Crystal & Space group & Case & Method & Valence band maximum below the vacuum level [eV] & experiment \\
\hline
CsCdInP2 & C2/m & (100) surface plane, 6.8-Å-thick slab & rev-vdW-DF2 & 3.6 & - \\
CaYAuGe & F-43m & (110) surface plane, 5.0-Å-thick slab & DFT (LDA) & 3.1 & - \\
ordered In0.4Ga0.6Sb & I-4m2 & (100) surface plane, 4.4-Å-thick slab & DFT-r2SCAN & 4.9 & - \\
MgMn2O8 & P-3m1 & atomically thin sheet, 3-layer-thick film & DFT (LDA) & 8.7 & - \\
Cs2PbCl2At2 & I4/mmm & (100) surface plane, 14.1-Å-thick slab & mBEEF & 5.3 & - \\
ScInSe2 & R-3m & (11-20) surface plane, 5.8-Å-thick slab & TASK & 4.3 & - \\
CaCuBi & P6_3mc & (10-10) surface plane, 4.0-Å-thick slab & DFT-r2SCAN & 3.4 & - \\
In2AlP3 & Cmc2_1 & (110) surface plane, 11.9-Å-thick slab & DFT-r2SCAN & 5.6 & - \\
AgIn2AsSe2 & I-4m2 & (100) surface, 4.3 Å film & DFT-r2SCAN & 4.8 & - \\
ordered Ga0.25Al0.75P0.75As0.25 & - & thin (11-20)-oriented layer, thickness: approx. 10 Å, indexing: ordered cell & DFT-HSE06 & 6.1 & - \\
orthorhombic LuGaO3 & - & (100) surface plane, 5.5-Å-thick slab & r²SCAN+D4 & 6.1 & - \\
BaCuSeF & P4/nmm & (100) surface plane, 4.2-Å-thick slab & DFT-r2SCAN & 3.6 & BaCuSeF (P4/nmm): ionisation energy = 5.17 eV (film, XPS/UPS) \\